Simulation summary

MnCoP (manganese cobalt phosphide) (Pnma), S_P center, 12.5% S-doped
functional: DFT-PBEsol
lattice constant a: 5.799 Å
lattice constant b: 3.403 Å
lattice constant c: 6.586 Å
mean distance from the doped site to its 9 nearest neighbours: 2.327 Å
change in volume per atom: -0.013 %

ordered Sc0.6Al0.4N (C2/m), (100)-oriented surface, 17.6 Å thick film
functional: DFT-PBEsol
theoretical smallest direct gap: 0.894 eV

ScInO3 (scandium indium oxide) (R3c)
functional: DFT (LDA)
static permittivity: 16

In2GaP3 (indium gallium phosphide) (Imm2), (010)-oriented surface, 18.2 Å thick film
functional: HSE06@PBE
theoretical band gap: 1.8 eV

Li2SbNbO6 (R-3), neutral Li vacancy, 40-atom cell
functional: DFT (LDA)
net spin moment of the cell: 0.999 μB
largest spin moment on one atom: 0.090 μB

LaCo2B2 (lanthanum cobalt boride) (I4/mmm), (100)-oriented surface, 7.1 Å thick film
functional: DFT-PBEsol
mean distance to the nearest neighbour: 2.115 Å
distance between the film's outermost nuclei: 5.510 Å
shortest distance between two atoms: 1.907 Å

willemite-II trisilicon tetranitride (I-43d), In_Si center, 1 in every 12 substituted
functional: DFT-PBE
theoretical widest gap near the Fermi level: 3.731 eV
theoretical gap between filled and empty levels: 0.000 eV
observed: undoped Si3N4 (cubic spinel, Fd-3m): band gap = 4.8 eV (powder, soft X-ray absorption and emission spectroscopy)

InBi (P4/nmm), (100) surface, 7.3 Å film
functional: DFT-PBE
work function: 3.9 eV

BiSbS3 (R3m), atomically thin sheet, 2L
functional: PBE+D3(BJ)
cleavage energy: 0.4 J/m2

PbSiGe2 (I-42d)
functional: DFT-r2SCAN
density: 6.125 g/cm³
mean distance to the nearest neighbour: 2.492 Å
lattice constant a: 5.938 Å
lattice constant c: 11.71 Å
mean distance from Pb to its 4 nearest neighbours: 2.720 Å

ordered In0.25Ga0.5Al0.25As (P-4m2)
functional: DFT-r2SCAN
lattice constant a: 4.083 Å
lattice constant c: 11.59 Å

RbKSn8P6O24 (R3)
functional: DFT-HSE06
theoretical band gap: 4.8 eV

rock-salt ytterbium(II) sulfide (Fm-3m), (001)-oriented surface, 11.3 Å thick film
functional: DFT-r2SCAN
distance between the film's outermost nuclei: 8.459 Å

Ge5Si (R3), In_Si center (site 2 of 2), 1 in every 4 substituted
functional: DFT-r2SCAN
remark: doubtful: it includes the strain energy of another functional's geometry
substitution energy: 0.5 eV

vanadium(III) nitride (P6_3/mmc), (10-10)-oriented surface, 9.5 Å thick film
functional: DFT-r2SCAN
remark: doubtful: it includes the strain energy of another functional's geometry
surface energy: 2.3 J/m2

Ti3GeN4O2 (P1)
functional: MACE-MPA-0 (machine-learned potential)
energy of formation: -1.6 eV/atom

intermetallic RuNi (R-3m), (10-10)-oriented surface, 5.2 Å thick film
functional: SevenNet-0 (machine-learned potential)
surface energy: 2.4 J/m2

TaWMoP3 (tantalum tungsten molybdenum phosphide) (Amm2), C_P center (next to 4 Mo and 2 W), 6.67% C-doped
functional: DFT-PBEsol
density of states within about 0.4 eV of the Fermi level: 0.406 states/eV per atom

ordered Ga0.2Al0.8Sb (Imm2), (010)-oriented surface, 10.9 Å thick film
functional: DFT-PBEsol
electron affinity: 4.3 eV

PbSnBr6 (R3), sheet, 1 layer
functional: HSEsol
theoretical band gap: 2.7 eV

wurtzite AlP (P63mc), (11-20) surface, 7.7 Å film
functional: PBE0@PBE
theoretical smallest direct gap: 3.263 eV
observed: bulk AlP (phase not stated): smallest direct gap = 3.62 eV (77 K)

CaBaZr2O6 (Amm2)
functional: TPSS
theoretical band gap: 3.5 eV

Mo2ReS6 (molybdenum rhenium sulfide) (Cm)
functional: PET-OMat-S (machine-learned potential)
remark: doubtful: it includes the strain energy of another functional's geometry
energy of formation: -0.7 eV/atom

intermetallic Ti2CoAl3 (P4mm), (110)-oriented surface, 4.1 Å thick film
functional: MACE-MPA-0 (machine-learned potential)
surface energy: 1.6 J/m2